{"compound": "Zr5Ru4Co", "space_group": "P4/mmm", "system": "at 6 GPa", "method": "PET-MAD-S 1.6 (machine-learned potential)", "atomic volume [Å3/atom]": 16.5}
{"compound": "LaCdIn5", "space_group": "P4/mmm", "method": "DFT-HSE06", "atomic volume [Å3/atom]": 27.3}
{"compound": "WSi", "space_group": "P213, no. 198", "method": "MACE-MPA-0 (machine-learned potential)", "atomic volume [Å3/atom]": 14.7}
{"compound": "LaFe3O4", "space_group": "Pm-3n, no. 223", "method": "DFT-PBEsol", "remark": "doubtful", "atomic volume [Å3/atom]": 11.0}
{"compound": "Ta6W5Co", "space_group": "Immm", "method": "EAM (force field)", "atomic volume [Å3/atom]": 16.5}
{"compound": "Ir2CoNiAl4", "space_group": "P4mm, no. 99", "method": "DFT-HSE06", "atomic volume [Å3/atom]": 12.6}
{"compound": "SrPr2Sc2O7", "space_group": "I4/mmm, no. 139", "method": "DFT-PBEsol", "atomic volume [Å3/atom]": 13.7}
{"compound": "CaZnBiSb", "space_group": "I4/mmm, no. 139", "method": "PET-OMat-S (machine-learned potential)", "atomic volume [Å3/atom]": 27.0}
{"compound": "PdNi2AgIn6", "space_group": "Pm, no. 6", "method": "DFT-r2SCAN", "atomic volume [Å3/atom]": 19.4}
{"compound": "CsCuBr3", "space_group": "I4/mmm, no. 139", "method": "DFT-r2SCAN", "atomic volume [Å3/atom]": 30.9, "measured": "CsCuBr3 (C2221): volume 30.98 Å³/atom (diffraction)"}
{"compound": "Fe4CoNi2", "space_group": "Fmm2, no. 42", "system": "biaxially strained by +1% in the (001) plane", "method": "DFT-r2SCAN", "atomic volume [Å3/atom]": 11.4}
{"compound": "In2Al5P6As", "space_group": "R3m, no. 160", "system": "biaxially strained by +1.5% in the (11-20) plane", "method": "DFT-r2SCAN", "atomic volume [Å3/atom]": 22.7}
{"compound": "Hg2Cd3SSe4", "space_group": "R3m, no. 160", "method": "DFT-PBEsol", "atomic volume [Å3/atom]": 27.8}
{"compound": "B2 PtAl", "method": "WC", "atomic volume [Å3/atom]": 14.4}
{"compound": "CH4N2S", "space_group": "P21/c, no. 14", "system": "under an applied pressure of 4 GPa", "method": "HSE06+D3", "atomic volume [Å3/atom]": 9.8, "measured": "CH4N2S (P21/c) at ambient pressure: volume 11.88 Å³/atom (diffraction)"}
{"compound": "Nb5WV4", "space_group": "P4/mmm, no. 123", "method": "PET-OMat-S (machine-learned potential)", "atomic volume [Å3/atom]": 16.2}
{"compound": "Nb2AuAl", "space_group": "I4/mmm, no. 139", "method": "DFT-PBEsol", "atomic volume [Å3/atom]": 16.4}
{"compound": "Co4Al3Ni3", "space_group": "P3m1, no. 156", "method": "DFT-HSE06", "atomic volume [Å3/atom]": 12.5}
{"compound": "Mg3ZnHf4Co6", "space_group": "Pm, no. 6", "method": "DFT-r2SCAN", "atomic volume [Å3/atom]": 15.6}
{"compound": "ZrTi2N3", "space_group": "I4/mmm", "system": "-0.75% uniaxial strain along [110]", "method": "BLYP", "atomic volume [Å3/atom]": 11.0}
{"compound": "Co3Fe5", "space_group": "Pmm2, no. 25", "method": "DFT-PBEsol", "remark": "doubtful: it relaxed to a cell whose proportions differ from the given one's by over 8%", "atomic volume [Å3/atom]": 10.1}
{"compound": "CaIr2Al7", "space_group": "I4/mmm, no. 139", "method": "DFT-PBEsol", "atomic volume [Å3/atom]": 17.7}
{"compound": "TiMo2TaS8", "space_group": "P-6m2", "method": "r2SCAN+D3(BJ)", "atomic volume [Å3/atom]": 18.6}
{"compound": "PbSb2O6", "space_group": "P-31m", "system": "at 7.5 GPa", "method": "PET-OMAD-S (machine-learned potential)", "atomic volume [Å3/atom]": 13.7, "measured": "PbSb2O6 (P-31m) at ambient pressure: volume 14.49 Å³/atom (diffraction)"}